DFT results

Within r²SCAN, the (013) face of Lu₂O₆W (P2/c) (remark: may be polar) is found to have a surface formation energy of 1.2 J/m².
Within r²SCAN, Co₄FeNi₇ (P-1) is found to have an elastic shear modulus of 104 GPa and an elastic modulus (E) of 268 GPa.
Within HSE06, Al₃BC (P6₃cm) is found to have a computed smallest direct gap of 1.97 eV.
NiYZn (P-62m) was studied in r²SCAN, where its volume per atom equals 18 Å^3/atom.
The (001) face of BaSb₂Zn₂ (Pnma) was studied in r2SCAN+rVV10, where its surface formation energy equals 0.7 J/m².
Within RPBE, the (10-11) face of Al₃Sc₁₂Zr (P-6m2) (remark: on the second side of (10−11), next to Sc) is found to have a ΔE‡(N₂* dissociation, RPBE) of 0.45 eV and a final-state energy EFS for N₂ dissociation (adjacent fragments, RPBE) of -5.64 eV.
Within r2SCAN+U, CaCoOS (P6₃mc) is found to have a site magnetic moment (max.) of 2.32 μ_B, a μ0M of 0.00 T and a min(E_non-FM) − EFM of -28 meV per magnetic atom. Experiment gives it an ordered moment of 2.72 μB (for Co, 8 K, neutron powder diffraction).
Within HSE06, AsNaZn (P4/nmm) is found to have a computed smallest direct gap of 1.15 eV, a mass per unit volume of 4.41 g/cc and an energy above the convex hull of competing phases of -93 meV/atom.
The (130) surface of HfTiN (Cmmm) was studied in r²SCAN, where its E_vac − EF equals 4.0 eV.
AlSe₃Y (P2₁/c) was studied in the study of doping limits (r2SCAN+rVV10, against HSE06's band edges), where its EF − EV at the p-type doping limit equals 0.21 eV and its n-type Fermi-level limit below EC equals 0.29 eV.
Within a search for hops corrected in HSE06 (with a learned potential, which alone relaxed some or all structures), orthorhombic LaO₃Y is found to have a hydrogen interstitial migration energy along the most favorable pathway (HSE06) of 0.342 eV.
Li₂MgO₄Zr (I-4m2) was studied in r2SCAN+rVV10, where its computed VBM–CBM gap equals 3.7 eV.